Computed values

When cadmium selenide in P21/m (at 1.5 GPa) is calculated with HISS+SOC, the average volume per atom is 28 Å³ per atom. Experimentally, CdSe (P63mc) at ambient pressure has a volume of 28.05 Å³/atom (diffraction). We ran PET-OMat-S (machine-learned potential) on Be2Zn in Fd-3m and found that its average volume per atom is 10 Å³ per atom. When Ga4AlNSb4 in R3m is calculated with r2SCAN, the average volume per atom is 26 Å³ per atom. We ran r2SCAN on InSbSe2 in R-3m and found that its average volume per atom is 27 Å³ per atom.